[r2SCAN] In24NbAs7O56 (C2): calculated bandgap energy = 1.63 eV
[HSE06] N6SO2 (C2/c): calculated bandgap energy = 4.96 eV
[HSE06] Cs2AgTaS4 (Fddd): calculated bandgap energy = 3.50 eV
[HSE06] calcite-type AlBO₃: calculated bandgap energy = 7.97 eV
[GW (G0W0@r²SCAN)] rosiaite-type CaSb₂O₆, start: r²SCAN: calculated bandgap energy = 5.59 eV; vs experiment: band gap 3.6 eV (layered structure)
[r²SCAN+U] Fe1 O6 Sr2 Ta1 (P2₁/c): calculated bandgap energy = 2.68 eV; vs experiment: Fe1 O6 Sr2 Ta1 (alloy, Pnma): band gap 2.08 eV (nanostructure, diffuse reflectance)
[GW (G0W0@r²SCAN)] O5 V2 (Pnma): calculated bandgap energy = 3.78 eV; vs experiment: O5 V2 (orthorhombic layered (Pmmn)): optical gap 2.3 eV (single crystal, 300 K, transmission EELS)
[HSE06] CrOBr (Pmmn): calculated bandgap energy = 2.78 eV
[HSE06 with spin-orbit coupling] hexagonal GeSb₄Te₇ (P3̄m1): calculated bandgap energy = 0.09 eV; vs experiment: GeSb4Te7 (amorphous): optical gap 0.5 eV (film, optical transmission)
[HSE06] ordered Mg₀.₂₅Hg₀.₅Cd₀.₂₅Te (I4̄): calculated bandgap energy = 1.21 eV
[HSE06] Al1 Cu1 Se1 Te1 (I2₁2₁2₁): calculated bandgap energy = 1.83 eV
[HSE06] Bi4 Nb2 O11 (P1̄): calculated bandgap energy = 3.49 eV